{"compound": "ZnZrN2", "space_group": "I41/amd", "method": "DFT (PBEsol)", "CBM effective mass [m_0]": 0.39}
{"compound": "fergusonite LuTaO₄", "space_group": "C2/c, monoclinic", "method": "HSE06 hybrid DFT", "computed smallest valence-to-conduction band gap at the same k-point [eV]": 5.824, "hole effective mass (harmonic mean over directions) [m_0]": 1.729}
{"compound": "Ru₁₂Al₂Ga", "space_group": "I4/m, tetragonal", "method": "rSCAN", "computed electronic band gap [eV]": 0.00}
{"compound": "In₂Al₃N₃P₂", "space_group": "R3m, rhombohedral", "method": "SCAN", "remark": "doubtful: it includes the strain energy of another functional's geometry", "formation enthalpy [eV per atom]": -0.51}
{"compound": "Kr", "space_group": "Im-3m, cubic", "method": "rVV10", "average volume per atom [Å3/atom]": 43.3}
{"compound": "MgPb₃S₂SeTe", "space_group": "I4mm, tetragonal", "system": "+0.8% uniaxial strain parallel to [110]", "method": "DFT (PBEsol)", "median ħω of optical transitions [eV]": 2.694, "strain energy [meV/atom]": 0.301, "longitudinal stress in uniaxial tension (+) or compression (−) [GPa]": 0.454}
{"compound": "ordered WTe₁.₇₅S₀.₂₅", "space_group": "Pm, monoclinic", "system": "biaxial ε∥ = -1.5%, (001) plane", "method": "optB88-vdW", "density of electronic states g(E) within roughly 0.4 eV on either side of the Fermi level [states/eV per atom]": 0.256}
{"compound": "Cu2ZnSiS2Se2", "space_group": "P1", "method": "PET-OMat-S (machine-learned potential)", "average volume per atom [Å3/atom]": 20.0}
{"compound": "C₂H₆Zn", "space_group": "P2₁/c, monoclinic", "system": "at 2 gigapascals", "method": "rVV10", "CBM effective mass [m_0]": 0.77}
{"compound": "Cs₂NaMnH₆", "space_group": "P-3m1, trigonal", "system": "magnetic configuration: parallel", "method": "CAM-B3LYP", "maximum atom-resolved spin moment [Bohr magnetons]": 2.096}
{"compound": "Ga₂O₃", "space_group": "Pnma, orthorhombic", "system": "+0.75% uniaxial strain parallel to [100]", "method": "rev-vdW-DF2", "average volume per atom [Å3/atom]": 11.7, "measured": "unstrained Ga2O3 (C2/m): volume = 10.44 Å³/atom (273 K, diffraction)"}
{"compound": "Cu₂InBSe₄", "space_group": "Ama2, orthorhombic", "method": "DFT (PBEsol)", "remark": "doubtful: it relaxed to a cell whose proportions differ from the given one's by over 8%", "formation enthalpy [eV per atom]": -0.21}
{"compound": "Mg₂Ni", "space_group": "Fm-3m, cubic", "method": "revTPSS", "density of electronic states g(E) within roughly 0.2 eV on either side of the Fermi level [states/eV per atom]": 0.391, "average Fermi velocity [10⁵ m/s]": 7.623}
{"compound": "RhNi₄", "space_group": "I4/mmm, tetragonal", "system": "biaxial ε∥ = +1%, (001) plane", "method": "rVV10", "density of electronic states g(E) within roughly 0.2 eV on either side of the Fermi level [states/eV per atom]": 1.613, "spin polarisation near the Fermi level [%]": -61.79, "maximum atom-resolved spin moment [Bohr magnetons]": 0.758, "orbital magnetic moment of the most magnetic element [Bohr magnetons]": 0.062, "strain energy [meV/atom]": 1.812, "average in-plane normal stress (+ tensile, − compressive) [GPa]": 2.158}
{"compound": "SrZn₂Ga₂", "space_group": "P4/nmm, tetragonal", "method": "DFT (PBEsol)", "formation enthalpy [eV per atom]": -0.37}
{"compound": "CuAsSeTe", "space_group": "R-3m, rhombohedral", "method": "mTASK", "hole effective mass (harmonic mean over directions) [m_0]": 0.396}